Calculated properties

[DFT (r2SCAN)] Ba3Ti2SnO9 in P4/mmm, at 12 GPa (remark: doubtful): harmonic mean of the directional hole effective masses = 1.360 m_0
[DFT (PBE)] YMnBi2 in I4/mmm, +1.5% biaxial strain in the (100) plane: DOS within ~0.2 eV of E_F = 0.516 states/eV per atom, spin polarisation near the Fermi level = -46.84 %, largest single-site spin moment (m_max) = 3.854 μ_B, E_strained − E_unstrained = 2.728 meV atom⁻¹, mean biaxial stress (tension positive) = 1.253 GPa
[SevenNet-l3i5 (machine-learned potential)] Al2SbBi in P-4m2: ΔH_f = -0.05 eV per atom
[DFT-LDA] Hf2Ti2CN3 in R3m, +2% biaxial strain in the (0001) plane: DOS within ~0.2 eV of E_F = 0.349 states/eV per atom, E_strained − E_unstrained = 14.85 meV atom⁻¹, mean biaxial stress (tension positive) = 10.93 GPa
[DFT (PBE)] InScSe3 in P6_3/mmc (remark: doubtful: the gap is so narrow that the bands may be inverted): harmonic mean of the directional hole effective masses = 0.067 m_0
[DFT (PBE)] WMoO6 in P4mm, at 6 GPa: wavenumber of the lowest-lying optical phonon at the Brillouin zone centre (negative if imaginary) = -224.6 cm⁻¹
[DFT (PBEsol)] Ge5S2Se3 in C2/m: ρ_calc = 5.396 g/cm3, average nearest-neighbor distance = 2.701 Å, a = 12.82 Å, unit cell dimension b = 3.871 Å, unit-cell edge length c = 9.462 Å, β (conventional cell) = 119.5 degrees
[DFT (PBE)] CuAu-I ordered InGaAs2 in P-4m2: ρ_calc = 5.209 g/cm3, average nearest-neighbor distance = 2.555 Å, a = 4.215 Å, unit-cell edge length c = 5.999 Å, average As-site bond length (4 nearest neighbors) = 2.589 Å
[HSE06@PBE] LiCa4GaAs4 in Cm, +0.8% [001] uniaxial strain: calculated minimum direct energy gap = 0.807 eV
[DFT (r2SCAN)] Ti2Ge in R-3m: DOS within ~0.2 eV of E_F = 0.560 states/eV per atom, ⟨v_F⟩ = 2.047 10⁵ m/s
[DFT (r2SCAN)] VTiCN in R3m: DOS within ~0.2 eV of E_F = 0.416 states/eV per atom, ⟨v_F⟩ = 4.333 10⁵ m/s
[DFT (PBE)] TiTaCo6 in P4/mmm: ΔH_f = -0.24 eV per atom
[WC] FeOCl, free-standing 2D crystal (remark: not the ground state): DOS within ~0.2 eV of E_F = 0.858 states/eV per atom, spin polarisation near the Fermi level = -32.55 %, largest single-site spin moment (m_max) = 3.659 μ_B
[MACE-MPA-0 (machine-learned potential)] KNbO3 in Amm2, under +0.75% shear between [100] and [010]: E_strained − E_unstrained = 0.191 meV atom⁻¹, shearing stress = 0.591 GPa
[SCAN] Pb2TiNbO6 in P4/mmm: DOS within ~0.2 eV of E_F = 0.251 states/eV per atom
[AM05] Sr2ZrFeO6 in Fm-3m (remark: doubtful: it includes the strain energy of another functional's geometry): ΔH_f = -2.60 eV per atom
[DFT (PBEsol)] CdHgBe2S4 in P3m1: harmonic mean of the directional hole effective masses = 0.537 m_0
[DFT (PBEsol)] InCuO in P2/c, +3% [100] uniaxial strain: volume per atom = 17.0 Å³ per atom
[MACE-MPA-0 (machine-learned potential)] Na4Ag4Se2TeS in I4mm, +0.8% [100] uniaxial strain: volume per atom = 22.8 Å³ per atom
[rSCAN] rock-salt BaO in Fm-3m: modulus of rigidity (Hill average) = 39.35 GPa, Young's modulus E in the Hill approximation = 100.7 GPa, elastic stiffness coefficient c11 = 137.3 GPa, elastic stiffness coefficient c12 = 45.21 GPa, elastic stiffness coefficient c44 = 35.41 GPa [measured: shear modulus 35.37 GPa (rock salt, 298 K, adiabatic, Hill average of single-crystal constants, ultrasonic pulse), C11 125.7 GPa (single crystal, 293 K, ultrasonic), C12 50.03 GPa (rock salt, 298 K), C44 34 GPa (NaCl structure)]
[DFT (r2SCAN)] rock-salt TiN in Fm-3m: volume per atom = 9.5 Å³ per atom [measured: volume 9.49 Å³/atom (diffraction)]
[AM05] GeSi3 in P-4m2: calculated bandgap = 0.30 eV
[DFT (r2SCAN)] Nb2S5 in Pmmn: ΔH_f = -0.87 eV per atom
[DFT (PBEsol)] In3GaS6 in R3, (0001) biaxial strain, ε_∥ = +3%, ε_⊥ = 0: E_strained − E_unstrained = 21.46 meV atom⁻¹, mean biaxial stress (tension positive) = 5.390 GPa
[PET-OMat-S+D3(BJ) (machine-learned potential)] TiGeO4 in Cmmm, (001) biaxial strain, ε_∥ = +1.6%, ε_⊥ = 0: E_strained − E_unstrained = 6.780 meV atom⁻¹, mean biaxial stress (tension positive) = 6.431 GPa
[HSE06@PBE] GeSiO4 in C2, -1.2% [100] uniaxial strain: calculated minimum direct energy gap = 5.894 eV
[MS2] Mg2Pb in Fm-3m: DOS within ~0.2 eV of E_F = 0.095 states/eV per atom
[DFT (PBEsol)] R8 Si in R-3: volume per atom = 17.8 Å³ per atom [measured: Si (Fd-3m): volume 20.02 Å³/atom (298 K, diffraction)]
[SevenNet-0 (machine-learned potential)] Pb2ZrSnO6 in P4mm: ΔH_f = -1.95 eV per atom
[DFT (PBEsol)] AlBP2 in P-4m2: ρ_calc = 2.637 g/cm3, average nearest-neighbor distance = 2.110 Å, a = 3.469 Å, unit-cell edge length c = 5.218 Å, average Al-site bond length (4 nearest neighbors) = 2.313 Å
[DFT (PBE)] Au3Ni in Pm-3m, lattice parameters set to Pt3Ni values: bulk modulus K = 277 GPa
[GW (G0W0@PBEsol)] rutile GeO2: calculated minimum direct energy gap = 3.095 eV [measured: optical gap 5.35 eV (rutile, direct-allowed transition)]